DFT results

formula  space group  case  functional  result  observed
In$_{2}$S$_{3}$  R$\bar{3}$c  -  PBEsol  lattice constant a 6.574 angstrom; c-axis lattice parameter 17.61 angstrom; theoretical density 4.925 g/cm³; average nearest-neighbour interatomic distance 2.558 angstrom  a = 6.561, c = 17.57 Å (diffraction); In2S3 (I41/amd): density = 4.63 g/cm³
In$_{6}$Se$_{5}$S  -  free-standing 2D crystal  r2SCAN  lattice constant a 4.012 angstrom; unit cell dimension b 20.83 angstrom; average nearest-neighbour interatomic distance 2.620 angstrom; z$_{max}$ − z$_{min}$ of the atomic positions 5.372 angstrom  -
perovskite-type GdRh$_{3}$B  -  -  PBEsol  lattice constant a 4.163 angstrom; theoretical density 10.97 g/cm³; average nearest-neighbour interatomic distance 2.254 angstrom  a = 4.183 Å (powder)
wurtzite BeO  P63mc  -  PBEsol  lattice constant a 2.696 angstrom; c-axis lattice parameter 4.378 angstrom; theoretical density 3.014 g/cm³; average nearest-neighbour interatomic distance 1.646 angstrom; smallest first-neighbour distance of beryllium 1.646 angstrom; maximum distance from Be to its first-shell neighbors 1.654 angstrom  a = 2.7 Å (hP4), density = 3.0104 g/cm³ (bromellite, X-ray density)
Ni  I4/mmm  at 2 GPa  LDA  lattice constant a 2.857 angstrom; c-axis lattice parameter 2.464 angstrom; theoretical density 9.695 g/cm³; average nearest-neighbour interatomic distance 2.366 angstrom; smallest first-neighbour distance of nickel 2.366 angstrom; maximum distance from Ni to its first-shell neighbors 2.464 angstrom  Ni (cubic, Fm-3m) at ambient pressure: density = 8.9 g/cm³ (293 K)
CdHgBiCl  P3m1  at 0.5 GPa  PBE  lattice constant a 4.928 angstrom; c-axis lattice parameter 7.004 angstrom; theoretical density 6.285 g/cm³; average nearest-neighbour interatomic distance 2.766 angstrom; average distance from the Bi site to its 4 nearest neighbors 2.850 angstrom  -
niobium molybdenum rhenium sulfide (NbMo2ReS8)  Imm2, No. 44  -1.5% biaxial strain in the (010) plane  PBE+D3(BJ)  lattice constant a 3.113 angstrom; unit cell dimension b 24.31 angstrom; c-axis lattice parameter 5.394 angstrom; theoretical density 5.919 g/cm³; average nearest-neighbour interatomic distance 2.390 angstrom; smallest first-neighbour distance of sulfur 2.382 angstrom  -
Ti$_{3}$VO$_{8}$  Immm  -  PBEsol  lattice constant a 5.843 angstrom; unit cell dimension b 6.470 angstrom; c-axis lattice parameter 6.499 angstrom; theoretical density 4.360 g/cm³; average nearest-neighbour interatomic distance 1.929 angstrom  -
Ge$_{7}$Si  P3m1  under uniaxial strain of -0.75% in the [11$\bar{2}$0] direction  PBEsol  lattice constant a 3.988 angstrom; c-axis lattice parameter 13.10 angstrom; theoretical density 4.964 g/cm³; average nearest-neighbour interatomic distance 2.435 angstrom; smallest first-neighbour distance of germanium 2.423 angstrom; maximum distance from Ge to its first-shell neighbors 2.473 angstrom  -
Na2Mg2NiGa  Fmmm  -  PBE  lattice constant a 4.966 angstrom; unit cell dimension b 9.677 angstrom; c-axis lattice parameter 21.21 angstrom  -
TiWNi$_{2}$Si$_{4}$  P2/m  -  PBE  lattice constant a 4.565 angstrom; unit cell dimension b 3.380 angstrom; c-axis lattice parameter 6.965 angstrom; theoretical density 7.132 g/cm³; average nearest-neighbour interatomic distance 2.415 angstrom; conventional unit-cell parameter β 90.25 degrees  -
Na$_{2}$Mn$_{3}$VO$_{8}$  R$\bar{3}$m  -  PBEsol  lattice constant a 5.942 angstrom; c-axis lattice parameter 14.69 angstrom; theoretical density 4.322 g/cm³; average nearest-neighbour interatomic distance 1.970 angstrom  -
rhombohedral Al$_{4}$C$_{3}$  R$\bar{3}$m  -  PBEsol  lattice constant a 3.339 angstrom; c-axis lattice parameter 24.99 angstrom; theoretical density 2.973 g/cm³; average nearest-neighbour interatomic distance 1.966 angstrom; smallest first-neighbour distance of carbon 1.920 angstrom; maximum distance from C to its first-shell neighbors 2.170 angstrom  a = 3.325, c = 24.94 Å (rhombohedral), density = 2.95 g/cm³ (D71)
SnGe2SiO8  Imm2  at 4 GPa  r2SCAN  lattice constant a 6.200 angstrom; unit cell dimension b 6.314 angstrom; c-axis lattice parameter 5.818 angstrom; theoretical density 6.125 g/cm³; average nearest-neighbour interatomic distance 1.835 angstrom; smallest first-neighbour distance of silicon 1.777 angstrom  -
CaPt$_{2}$Al$_{9}$  P6/mmm  ε$_{biax}$ = +1% in the (0001) plane  PBE  lattice constant a 8.294 angstrom; c-axis lattice parameter 3.896 angstrom; theoretical density 4.816 g/cm³; average nearest-neighbour interatomic distance 2.647 angstrom; smallest first-neighbour distance of calcium 3.487 angstrom; maximum distance from Ca to its first-shell neighbors 3.487 angstrom  -
Sr$_{2}$HfTiO$_{6}$  Amm2  ε$_{biax}$ = -0.8% in the (001) plane  PBEsol  lattice constant a 7.857 angstrom; unit cell dimension b 5.650 angstrom; c-axis lattice parameter 5.774 angstrom; theoretical density 6.448 g/cm³; average nearest-neighbour interatomic distance 2.066 angstrom; smallest first-neighbour distance of oxygen 1.857 angstrom  -
Cu$_{3}$Al$_{5}$  Pm  -  PBE  lattice constant a 4.580 angstrom; unit cell dimension b 2.793 angstrom; c-axis lattice parameter 9.206 angstrom; theoretical density 4.666 g/cm³; average nearest-neighbour interatomic distance 2.633 angstrom; conventional unit-cell parameter β 100.3 degrees  -
Mg2Co2OF6  Fd-3m  -  PBE+U  lattice constant a 10.04 angstrom  -
InAl$_{2}$N$_{3}$  Cc  ε$_{biax}$ = -1.5% in the (001) plane  PBEsol  lattice constant a 9.592 angstrom; unit cell dimension b 5.554 angstrom; c-axis lattice parameter 6.123 angstrom; theoretical density 4.996 g/cm³; average nearest-neighbour interatomic distance 1.913 angstrom; smallest first-neighbour distance of indium 2.117 angstrom  -
In$_{4}$AsPN$_{2}$  P$\bar{4}$2m  -  PBEsol  lattice constant a 5.483 angstrom; c-axis lattice parameter 5.476 angstrom; theoretical density 5.984 g/cm³; average nearest-neighbour interatomic distance 2.310 angstrom  -
WSeS  -  sheet  PBE  lattice constant a 5.625 angstrom; average nearest-neighbour interatomic distance 2.460 angstrom; z$_{max}$ − z$_{min}$ of the atomic positions 3.463 angstrom  -
Mo$_{2}$SSe$_{2}$Te  P3m1  -  PBE+D3(BJ)  lattice constant a 3.293 angstrom; c-axis lattice parameter 12.76 angstrom; theoretical density 7.062 g/cm³; average nearest-neighbour interatomic distance 2.520 angstrom  -
BiGaO$_{3}$  R3c  -  PBEsol  lattice constant a 5.525 angstrom; c-axis lattice parameter 13.67 angstrom; theoretical density 9.006 g/cm³; average nearest-neighbour interatomic distance 2.015 angstrom; smallest first-neighbour distance of bismuth 2.312 angstrom; maximum distance from Bi to its first-shell neighbors 2.467 angstrom  -
SiPBr  Ima2  under uniaxial strain of +3% in the [001] direction  PBE+D3(BJ)  lattice constant a 5.761 angstrom; unit cell dimension b 4.782 angstrom; c-axis lattice parameter 11.55 angstrom; theoretical density 2.902 g/cm³; average nearest-neighbour interatomic distance 2.267 angstrom; smallest first-neighbour distance of phosphorus 2.156 angstrom  -
La2PdCuSb4  P-4m2  -  PBEsol  lattice constant a 4.416 angstrom; c-axis lattice parameter 10.01 angstrom; theoretical density 7.952 g/cm³; average nearest-neighbour interatomic distance 2.930 angstrom; smallest first-neighbour distance of palladium 2.664 angstrom; maximum distance from Pd to its first-shell neighbors 2.664 angstrom  -
K3YNi2O6  Pnnm  -  PBE+U  lattice constant a 7.090 angstrom; unit cell dimension b 10.48 angstrom; c-axis lattice parameter 6.047 angstrom  -
NbPdSi$_{2}$  P2$_{1}$/m  at p = 6 GPa  PBEsol  lattice constant a 4.809 angstrom; unit cell dimension b 3.424 angstrom; c-axis lattice parameter 7.019 angstrom; theoretical density 7.350 g/cm³; average nearest-neighbour interatomic distance 2.395 angstrom  -
Ga$_{2}$AlN$_{3}$  Cmc2$_{1}$  ε$_{biax}$ = -0.8% in the (001) plane  PBEsol  lattice constant a 3.133 angstrom; unit cell dimension b 16.26 angstrom; c-axis lattice parameter 5.147 angstrom; theoretical density 5.279 g/cm³; average nearest-neighbour interatomic distance 1.901 angstrom; smallest first-neighbour distance of aluminum 1.877 angstrom  -
InSe  R3m  ε$_{biax}$ = -0.75% in the (0001) plane  PBE+D3(BJ)  lattice constant a 3.997 angstrom; c-axis lattice parameter 24.95 angstrom; theoretical density 5.594 g/cm³; average nearest-neighbour interatomic distance 2.649 angstrom; smallest first-neighbour distance of selenium 2.648 angstrom; maximum distance from Se to its first-shell neighbors 2.649 angstrom  unstrained InSe (rhombohedral, R3m): a = 4 Å (X-ray diffraction), density = 5.59 g/cm³
MnFe$_{3}$Pd$_{2}$Ni$_{2}$  P4mm  -  PBE  lattice constant a 2.676 angstrom; c-axis lattice parameter 14.37 angstrom; theoretical density 8.919 g/cm³; average nearest-neighbour interatomic distance 2.580 angstrom  -
NaLiNb$_{2}$O$_{6}$  R3  -  PBEsol  lattice constant a 5.273 angstrom; c-axis lattice parameter 14.82 angstrom; theoretical density 4.352 g/cm³; average nearest-neighbour interatomic distance 1.962 angstrom; smallest first-neighbour distance of lithium 2.205 angstrom; maximum distance from Li to its first-shell neighbors 2.273 angstrom  -
SbVTe$_{4}$  Pmn2$_{1}$  -  PBE+D3(BJ)  lattice constant a 3.606 angstrom; unit cell dimension b 6.430 angstrom; c-axis lattice parameter 13.51 angstrom; theoretical density 7.241 g/cm³; average nearest-neighbour interatomic distance 2.773 angstrom; smallest first-neighbour distance of tellurium 2.696 angstrom  -